[RPBE] La2MgTiO6 [P21/c]: mean atomic volume = 13 Å3/atom; vs observed: volume = 12.10 Å³/atom (diffraction)
[HSEsol] rock salt ThC: mean atomic volume = 19 Å3/atom
[rVV10] Ba3InS4Cl [I4/mcm]: mean atomic volume = 29 Å3/atom; vs observed: volume = 27.93 Å³/atom (296 K, diffraction)
[vdW-DF2] hexagonal ReB2: mean atomic volume = 10 Å3/atom; vs observed: volume = 9.08 Å³/atom (diffraction)
[BLYP] Ag2PdO2 [Immm]: mean atomic volume = 16 Å3/atom; vs observed: volume = 13.56 Å³/atom (diffraction)
[BLYP] Ir2S3 [Pbcn]: mean atomic volume = 17 Å3/atom
[HSE06+D3] Co2TiSi [Fm-3m]: mean atomic volume = 11 Å3/atom
[r2SCAN] C15 ZrFe2: mean atomic volume = 15 Å3/atom; vs observed: volume = 14.83 Å³/atom (diffraction)
[LAK] wurtzite GaN: mean atomic volume = 12 Å3/atom; vs observed: volume = 11.52 Å³/atom (diffraction)
[r2SCAN] HfB2O5 [P2_1/c]: mean atomic volume = 8 Å3/atom
[r2SCANh] BaGd2ZnO5 [Pnma]: mean atomic volume = 14 Å3/atom; vs observed: volume = 14.36 Å³/atom (diffraction)
[HSEsol] kagome Fe3Sn2: mean atomic volume = 17 Å3/atom
[B3LYP] double perovskite Ca2AlTaO6: mean atomic volume = 11 Å3/atom
[revTPSS] calcite-type GaBO3: mean atomic volume = 9 Å3/atom; vs observed: volume = 8.53 Å³/atom (100 K, diffraction)
[B3LYP] BaZnP2O7 [P-1]: mean atomic volume = 14 Å3/atom; vs observed: volume = 13.01 Å³/atom (diffraction)
[r2SCAN+rVV10] Tl3PS4 [Pnma]: mean atomic volume = 26 Å3/atom; vs observed: volume = 26.53 Å³/atom (diffraction)
[optB88-vdW] calcite-type MgCO3: mean atomic volume = 9 Å3/atom; vs observed: volume = 9.32 Å³/atom (diffraction)
[MACE-MPA-0 (a learned potential that was trained on PBE), at its own relaxed structure and not DFT's] CoGa3 [P4_2/mnm]: mean atomic volume = 16 Å3/atom; vs observed: volume = 15.64 Å³/atom (diffraction)
[HSE06+D3] CdCl2-type MnCl2 (remark: D3 may have made this false): mean atomic volume = 22 Å3/atom
[BLYP] double perovskite Ba2CoWO6: mean atomic volume = 14 Å3/atom; vs observed: volume = 13.33 Å³/atom (diffraction)
[rVV10] 2H-SnS2: mean atomic volume = 24 Å3/atom
[vdW-DF2] Pd2TiIn [Fm-3m]: mean atomic volume = 18 Å3/atom
[r2SCAN+D4] brown phase BaNd2CuO5: mean atomic volume = 15 Å3/atom; vs observed: volume = 14.52 Å³/atom (diffraction)
[PBE+D3] α-AgGaO2 [R-3m]: mean atomic volume = 12 Å3/atom; vs observed: AgGaO2 (Pna21): volume = 13.59 Å³/atom (293 K, diffraction)